Simulation summary

Zn₂TiMnO₆ in P4/mmm, no. 123 was studied in SevenNet-l3i5 (machine-learned potential), where its average volume per atom equals 11.0 Å3/atom.
Within GGA-PBEsol, CaTl₂Si₂ in P4mm, no. 99 (remark: doubtful: the k-mesh, or the interpolation on it, may be too coarse) is found to have a mean density of states in a window of roughly ±0.2 eV centred on EF of 0.230 states/eV per atom.
Within GFN1-xTB (tight binding), TaSi₃Ge₄ in P-43m, no. 215 is found to have a Poisson's ratio (Hill) of 0.388, a longitudinal wave speed cL in a polycrystal of 4.525 km s⁻¹, an isotropic aggregate VS of 1.935 km s⁻¹ and a θD from elastic constants of 229.3 K.
KNbO₃ in Pm-3m, no. 221 (+2.4% strain along the [111] axis, no transverse cell relaxation) was studied in HSE03, where its calculated band gap Eg equals 2.40 eV.
Within r2SCAN meta-GGA, Si₉Ge₃N₁₆ in P1, no. 1 (-1% (100) biaxial strain) is found to have an ε(0) of 8.0.
Within PET-OMat-S (machine-learned potential), TiMo in Cmmm, no. 65 (at 8 gigapascals) is found to have an average volume per atom of 15.3 Å3/atom.
Within GGA-PBE, TaSbSe₅ in I4mm, no. 107 is found to have an E_form of 0.04 eV/atom.
Within GGA-PBEsol, 39R-SiC in R3m, no. 160 is found to have an average volume per atom of 10.4 Å3/atom. Experimentally, SiC (P3m1) has a volume of 10.33 Å³/atom (diffraction).
Ti₃MoSi₃Ge in Pm, no. 6 was studied in r2SCAN meta-GGA, where its shortest Ge–neighbor distance in the first coordination shell equals 2.611 angstrom and its longest Ge–X distance (X = first-shell neighbor) equals 2.926 angstrom.
Within GGA-PBE, alpha-quartz SiO2 in P3121 (at 10 GPa) is found to have an average volume per atom of 11.0 Å3/atom. As measured, SiO2 (P3221) at ambient pressure has a volume of 12.58 Å³/atom (298 K, diffraction).
LaIr₃GeSi in P6/mmm, no. 191 was studied in RPBE (remark: doubtful: it includes the strain energy of another functional's geometry), where its total-energy difference E − E(ordered P-6m2) equals -14.96 meV atom⁻¹.
HfZrTi₂O₈ in Cm, no. 8 (+1.12% [010]/[100] shear strain) was studied in PET-MAD-S 1.6 (machine-learned potential), where its strain energy per atom equals 0.050 meV atom⁻¹ and its shear stress σs equals 0.348 GPa.
rock-salt SnSe in Fm-3m, no. 225 was studied in DFT-LDA, where its average volume per atom equals 25.5 Å3/atom. As measured, it has a volume of 27.27 Å³/atom (diffraction).
ThPtPb in P-62m was studied in GGA-PBEsol, where its average volume per atom equals 23.9 Å3/atom.
Within PBEsol+D3(BJ), CdZn₃O₄ in P4mm, no. 99 is found to have a mean density of states in a window of roughly ±0.2 eV centred on EF of 0.071 states/eV per atom.
LuCoMnO₄ in R3m, no. 160 was studied in GGA-PBE, where its average volume per atom equals 12.2 Å3/atom.
Within GGA-PBE, cubic TiC is found to have an average volume per atom of 10.1 Å3/atom. As measured, it has a volume of 10.13 Å³/atom (diffraction).
Cd2SeTe in R-3m (+2.4% uniaxial strain along [0001], other dimensions held) was studied in revPBE+D3(BJ), where its mean density of states in a window of roughly ±0.2 eV centred on EF equals 0.286 states/eV per atom, its ⟨vF⟩ equals 4.778 10⁵ m/s, its strain energy per atom equals 4.032 meV atom⁻¹ and its uniaxial normal stress (compression negative) equals 2.171 GPa.
KAsO₂ in Pbcm, no. 57 (+2% biaxial (100) strain at constant perpendicular cell length) was studied in GGA-PBEsol, where its strain energy per atom equals 3.488 meV atom⁻¹ and its average in-plane normal stress (+ tensile, − compressive) equals 1.719 GPa.
A two-dimensional (2D) nanosheet of Mo₂SSe₃ was studied in r2SCAN meta-GGA (remark: doubtful), where its EA equals 3.76 eV.
Ge5SiN8 in Pm (+3.6% shear strain between [010] and [001]) was studied in CHGNet 0.3.0 (machine-learned potential), where its strain energy per atom equals 1.468 meV atom⁻¹ and its shear stress σs equals 1.060 GPa.
NbWAl₁₀ in P312, no. 149 was studied in LAK (remark: doubtful), where its mean density of states in a window of roughly ±0.4 eV centred on EF equals 0.254 states/eV per atom.
Hf₂ZrO₆ in P-3m1, no. 164 was studied in MACE-MPA-0 (machine-learned potential), where its E_form equals -3.59 eV/atom.
Within GFN1-xTB (tight binding), Pb₄SnSe₅ in I4/mmm, no. 139 (-1.2% (001) biaxial strain) is found to have an average volume per atom of 24.6 Å3/atom.